Calculated properties

Calculations on C1 Hf1 N2 Ti2 (P-3m1) with DFT (PBE) yield a density of 8.205 g cm⁻³, an average nearest-neighbour interatomic distance of 2.176 angstrom, a unit-cell edge length a of 3.123 angstrom, a c of 7.528 angstrom and an average distance from the Hf site to its 6 nearest neighbors of 2.204 angstrom.
Calculations on ordered GaTe0.25Se0.25S0.5 (P3m1) with PET-MAD-S 1.6+D3(BJ) (machine-learned potential) yield a volume per atom of 24.1 Å³ per atom.
With DFT (PBEsol), we obtain for In1 Li2 Sb1 (P4/mmm) (+1.6% isotropic strain within the (001) plane) (remark: doubtful: the k-mesh, or the interpolation on it, may be too coarse) a volume per atom of 20.2 Å³ per atom.
With PBE0@PBE, we obtain for γ-gallium selenide (R3m) (-2% isotropic strain within the (0001) plane) (remark: doubtful: the step to a band edge, which was taken from another method's bands, may not hold here) a theoretical energy band gap of 2.48 eV. As measured, unstrained GaSe (R3m) has a band gap of 2.0 eV.
With MACE-MPA-0 (machine-learned potential), we obtain for ordered Hg0.5Zn0.5S0.5Se0.5 (P3m1) (remark: without LO-TO splitting) a highest-frequency Γ mode without LO–TO splitting of 248 cm^-1.
With DFT-LDA, we obtain for ordered W0.25Mo0.75N (Imm2) (-2.4% [001] uniaxial strain) a density of electronic states g(E) within roughly 0.2 eV on either side of the Fermi level of 0.509 states/eV per atom, a ΔE vs. the undeformed cell of 10.52 meV atom⁻¹ and a stress along the uniaxial loading direction (positive for tension) of -14.44 GPa.
With PET-MAD-S 1.6 (machine-learned potential), we obtain for ordered Sn0.25Ge0.75S (C2/m) (remark: without LO-TO splitting) a highest-frequency Γ mode without LO–TO splitting of 229 cm^-1.
Calculations on Cu2FeH6 (Fm-3m) with DFT (PBEsol) yield a volume per atom of 6.0 Å³ per atom.
With DFT-LDA, we obtain for C2 Cr1 Hf1 (R-3m) a density of electronic states g(E) within roughly 0.2 eV on either side of the Fermi level of 0.500 states/eV per atom, an average Fermi velocity of 2.570 10⁵ m/s and a max. atomic spin moment ms of 0.000 μ_B.
With HSE06@PBE, we obtain for wurtzite MgTe (P63mc) (at 4 GPa) a theoretical energy band gap of 3.75 eV. As measured, MgTe (β, wurtzite, P63mc) at ambient pressure has a band gap of 3.49 eV (direct).
With r²SCAN+rVV10, we obtain for Pt1 Te4 V1 (P2/m) (under an applied pressure of 2 GPa) a density of electronic states g(E) within roughly 0.2 eV on either side of the Fermi level of 0.415 states/eV per atom, a spin polarisation near the Fermi level of 24.97 % and a max. atomic spin moment ms of 1.834 μ_B.
With SevenNet-0 (machine-learned potential), we obtain for Ag2 Au1 I3 (Cmcm) (remark: doubtful: it relaxed to a cell whose proportions differ from the given one's by over 8%) an E_f of -0.24 eV/atom.
Calculations on Al2PAs (P3m1) (+1% uniaxial strain along [11-20]) with DFT-LDA yield a theoretical direct gap Eg,dir of 2.074 eV.
With DFT (PBE), we obtain for Li3Sb (lithium antimonide) (Fm-3m) a lowest q = 0 optical phonon frequency ν_opt (minus sign if imaginary) of 168.1 cm^-1 and a mean electronic dielectric constant ε∞ of 10.19.
Calculations on GaAs (gallium arsenide) with HSE06 hybrid DFT yield a theoretical direct gap Eg,dir of 0.942 eV. In experiments on GaAs (F-43m), the band gap is 1.42 eV (sphalerite, 298 K).
With SevenNet-0 (machine-learned potential), we obtain for ordered Cd0.4Mg0.4Zn0.2Te (R3m) a G_VRH of 11.46 GPa, an isotropic Young's modulus in the Voigt–Reuss–Hill (VRH) scheme of 31.14 GPa, a single-crystal elastic constant C11 of 53.68 GPa, a single-crystal elastic constant C12 of 28.62 GPa, a single-crystal elastic constant C13 of 26.51 GPa and a single-crystal elastic constant C33 of 58.77 GPa.